First-principles data

formula, symmetry, theory, result, experiment
Pt-Au-Sn compound Pt9AuSn2, "P4/mmm, no. 123", DFT-r2SCAN, width of hyperbolic range 0.00 eV; mean interband ε2 from 800 to 2500 nm 38, -
CaHfO3, R-3, DFT-r2SCAN, hole mass (in the ab plane) 2.7 m_e; hole mass (along c) 8.2 m_e, -
Hf-Co-Cu compound Hf2CoCu, "Fm-3m, no. 225", DFT-r2SCAN, site moments (Hf) -0.23 μB; site moments (Co) 1.50 μB; site moments (Cu) -0.07 μB, -
Nb4InB2S, P-6m2, DFT-r2SCAN, field gradient Vzz (In) -22.1 ×10²¹ V/m²; field gradient's asymmetry (In) 0.00; quadrupole coupling size (In) 412 MHz; highest NQR line (In) 68.6 MHz; field gradient Vzz (B) 0.11 ×10²¹ V/m²; field gradient's asymmetry (B) 0.00, -
Ca5N2S2, "C2/m, no. 12", DFT-r2SCAN, formation energy -1.56 eV per atom, -
Fe-Pt-Cu compound FePt6Cu5, "Immm, no. 71", DFT-r2SCAN, "sizes of spin moments (with spin-orbit coupling, Fe) 3.49 μB; sizes of spin moments (with spin-orbit coupling, Pt) 0.16 μB; net spin moment (with spin-orbit coupling) 4.59 μB per formula unit", -
Y2FeSi, Amm2, DFT-r2SCAN, states at the Fermi level 0.17 per eV per atom, -
barium copper uranium oxide (Ba2CuUO6), "I4/m, no. 87", r²SCAN shifted to the HSE06 gap, refractive index at 589 nm (across c) 2.23; refractive index at 589 nm (along c) 2.11, -
CaAs2S4, "P1, no. 1", r²SCAN+rVV10, formation energy -0.76 eV per atom, -
Ni3Te2, C2/m, r²SCAN+rVV10, volume 18.0 Å³ per atom, Ni3Te2 (P21/m): volume 17.41 Å³/atom (diffraction)
V2Se3, P-1, DFT-r2SCAN, bulk modulus 67 GPa, -
Pd4Pt2Cu3, C2/m, DFT-r2SCAN, shear modulus 44.7 GPa; Young's modulus 124 GPa; Poisson ratio 0.39; density 13.3 g/cm³; hydrostatic bulk modulus 190 GPa; universal anisotropy index 2.3, -
scandium bismuth phosphide (Sc4BiP3), "P6_3/mmc, no. 194", DFT-r2SCAN, volume 20.6 Å³ per atom, -
V6Mo3Mn, P21/m, DFT-r2SCAN, volume 13.8 Å³ per atom, -
tribasic sodium phosphate, "Pmn2_1, no. 31", DFT-r2SCAN, electron mass (along b) 0.51 m_e; electron mass (along a) 0.53 m_e; electron mass (along c) 0.54 m_e, -
TlBaVF6, P3m1, r²SCAN+U, calculated band gap 1.87 eV, -